DFT results

formula & space group & system & theory & remark & result & measured \\
\hline
RuTiPb2O6 & #25 & fixed Ba2TiRuO6 cell & PBE & doubtful & net moment 0.1 μB/atom & - \\
MnZnSe2 & #160 & - & PET-OMat-S (machine-learned potential) & - & energy of formation -0.6 eV/atom & - \\
Si2GeO6 & C222 & +0.75% biaxial strain in the (001) plane & vdW-DF2 & doubtful & hole mass (harmonic mean over directions) 2.748 m_e & - \\
Ag4In2Cl5Br & #156 & (10-10)-plane biaxial strain: -1% & PBE & - & volume 32 Å³/atom & - \\
MnFe2CoPt2 & P2/m & - & PBEsol & - & net moment 2.0 μB/atom & - \\
TiPbBr6 & - & 2D sheet, +1.6% uniaxial strain along the shortest lattice vector & HSE06 & - & theoretical band gap 2.4 eV & - \\
Ruddlesden-Popper distrontium stannate & #139 & (001)-plane biaxial strain: +2% & PBEsol & - & hole mass (harmonic mean over directions) 1.333 m_e; energy relative to the unstrained cell 7.246 meV/atom; mean in-plane stress, positive in tension 3.974 GPa & - \\
SnSi7 & #215 & uniaxial [110] strain of +0.5% & GFN1-xTB (tight binding) & - & volume 23 Å³/atom & - \\
ruthenium diselenide (RuSe2) & #58 & - & PET-MAD-S 1.6 (machine-learned potential) & - & volume 18 Å³/atom & RuSe2 (Pa-3): volume 17.42 Å³/atom (diffraction) \\
CuGd2KS4 & #63 & - & PBE+U & - & theoretical gap between filled and empty bands at the mesh's k-points, which can be wider than the band gap (0 if under 0.1 eV) 1.03 eV & - \\
Zr2SrBaO6 & #225 & +3.38% [110]/[001] shear strain & r2SCAN & - & theoretical band gap 3.7 eV & - \\
GaInN2 & #166 & - & PET-OMAD-S+D3(BJ) (machine-learned potential) & - & elastic constant C44 106.1 GPa; Poisson's ratio (Hill average) 0.278; longitudinal speed of sound in a polycrystal 6.483 km/s; transverse speed of sound in a polycrystal 3.592 km/s; elastic Debye temperature 539.5 K & - \\